MnO2 (R-3m, rhombohedral) | r2SCAN+U+rVV10 | V/N 12 Å³ per atom [expt.: MnO2 (P42/mnm): volume 9.24 Å³/atom (diffraction)]
AgAuSe2 (P21/c, monoclinic) | r2SCAN | V/N 23 Å³ per atom
Zr3Cu8 (Pnma, orthorhombic) | r2SCAN | V/N 14 Å³ per atom
Sr2Mg3Zn6 (Cmmm, orthorhombic) | r2SCAN | V/N 24 Å³ per atom
TlPu2O6 (P312) | r2SCAN+U | V/N 15 Å³ per atom
γ-CaCl2·4H2O | r2SCAN+rVV10 | V/N 12 Å³ per atom [expt.: volume 11.77 Å³/atom (diffraction)]
Sc2Rh3Pt3 (Pmmm, orthorhombic) | r2SCAN | V/N 15 Å³ per atom
Er5Au2Sb (I4/mcm, tetragonal) | r2SCAN | V/N 25 Å³ per atom
Na2AgAsSe4 (I-4, tetragonal) | r2SCAN+rVV10 | V/N 26 Å³ per atom
BaAu2Al2 (I4/mmm, tetragonal) | r2SCAN | V/N 23 Å³ per atom
VOF (Ama2, orthorhombic) | r2SCAN+U | V/N 11 Å³ per atom
TlCdCl2F (P21/m) | r2SCAN+rVV10 | V/N 24 Å³ per atom
Ba8Mn8O23 (Amm2, orthorhombic) | r2SCAN+U | V/N 14 Å³ per atom
TiPtCu2Zn (P21/m, monoclinic) | r2SCAN | V/N 14 Å³ per atom
Na2MnCr2Se6 (C2/m) | r2SCAN | V/N 22 Å³ per atom
La6PdGe2 (P-62m, hexagonal) | r2SCAN | V/N 29 Å³ per atom